Crystal; Symmetry; System; Theory; Remark; Result; experimental value
Lu6O12Ta; R-3, #148; -; MACE-MPA-0 (machine-learned potential); -; volume 12.9 Å³ per atom; -
Ir2Ta; Fd-3m, #227; -; HSE; -; energy of formation -0.29 eV per atom; -
AcFeIO6; P312, #149; -; SevenNet-0 (machine-learned potential); -; lowest optical phonon at the zone centre (negative if imaginary) 67.57 cm⁻¹; -
gold trichloride (AuCl3); P21/c, #14; -; evGW@r2SCAN; -; "calculated smallest direct gap 4.042 eV; median energy of the optical transitions 9.130 eV"; -
GePb6Si5; P3m1, #156; -; SCAN; -; calculated band gap 0.00 eV; -
Ga2HfHg; P4/mmm, #123; -; GGA-PBEsol; -; elastic Debye temperature 243.4 K; -
In2Al5P3As4; R3m; -; HSE; doubtful: it includes the strain energy of another functional's geometry; energy of formation -0.55 eV per atom; -
Ni2RhW; P4/mmm, #123; -; r2SCAN+rVV10; -; energy of formation 0.01 eV per atom; -
AsKSn; P63mc, #186; +1% isotropic strain within the (10-10) plane; r²SCAN; -; volume 32.1 Å³ per atom; unstrained AsKSn (P63mc): volume = 31.13 Å³/atom (diffraction)
TiMoMgC; P63mc; -; GGA-PBEsol; without LO-TO splitting; top optical phonon 688 cm⁻¹; -
tetrafluorobenzene (C6H2F4); P21/c, #14; -; HSE06+D3(BJ); -; volume 11.7 Å³ per atom; volume = 11.81 Å³/atom (173 K, diffraction)
Au5NiP; P4/mmm, #123; -; r²SCAN; -; volume 17.0 Å³ per atom; -
Hf6VSb2; P-62m; -; r²SCAN; -; energy of formation -0.37 eV per atom; -
C28H30O2S2; P-1; at 1.5 GPa; SCC-DFTB+LJ (tight binding); -; calculated band gap 1.49 eV; -
AgAl5Cu2Ni2; C2/m, #12; +2.4% isotropic strain within the (010) plane; BEEF-vdW; -; calculated band gap 0.00 eV; -
CsScH2P2O8; P21/c; +1.5% uniaxial strain along [100]; r²SCAN; -; volume 13.0 Å³ per atom; unstrained CsScH2P2O8 (P21/c): volume = 12.88 Å³/atom (295 K, diffraction)
CsNpCuS3; Cmcm; +3% uniaxial strain along [010]; GGA-PBEsol; -; "lattice constant a 3.903 Å; lattice constant b 15.56 Å; lattice constant c 10.04 Å; density 5.770 g/cm³; mean distance to the nearest neighbour 2.555 Å; shortest distance from S to its first shell of neighbours 2.274 Å"; CsNpCuS3 (Cmcm): a = 3.964, b = 15.162, c = 10.203 Å (single crystal, 100 K, single-crystal X-ray diffraction, on the paper's own axes)
CaLaSe2; P4/mmm, #123; -; GGA-PBEsol; -; energy of formation -1.99 eV per atom; -
Rh3W; P63/mmc, #194; -; RPA@r2SCAN; -; energy of formation -0.29 eV per atom; -
Al2Cu2HgS5; P1, #1; Cm ordered phase, 68% dissimilar pairs; revPBE0; -; calculated band gap 2.47 eV; -
LaY2RhPd2Si3; Amm2; -; mBEEF; -; density of states within about 0.2 eV of the Fermi level 0.395 states/eV per atom; -
GaRh6Ti; P4/mmm, #123; -; GGA-PBEsol; -; volume 13.7 Å³ per atom; -
Y3BiO7; Cmcm; -; mBEEF; doubtful: it includes the strain energy of another functional's geometry; energy of formation -3.04 eV per atom; -
FMg6NSiSn; F-43m, #216; -; PET-MAD-S 1.6 (machine-learned potential); -; energy of formation -0.80 eV per atom; -